Calculated properties

formula & space group & case & method & result & lab value \\
\hline
cubic BaSnO3 & Pm-3m & +1% uniaxial strain along [001] & RPBE & energy relative to the unstrained structure 0.828 meV atom⁻¹; uniaxial normal stress (compression negative) 1.859 GPa & - \\
zircon-type hafnium silicate & - & ε_[100] = +2.4%, uniaxial & GGA-PBE & cell volume per atom 11.2 Å^3/atom & unstrained HfSiO4 (I41/amd): volume = 10.73 Å³/atom (diffraction) \\
ScBa$_2$TaO$_6$ (scandium barium tantalum oxide) & P4/mmm & - & GGA-PBEsol & average electron effective mass 0.54 m_0 & - \\
ErNbO4 & I-4m2 & -2% biaxial strain in the (001) plane & GGA-PBEsol & net magnetization 0.50 μB/atom & - \\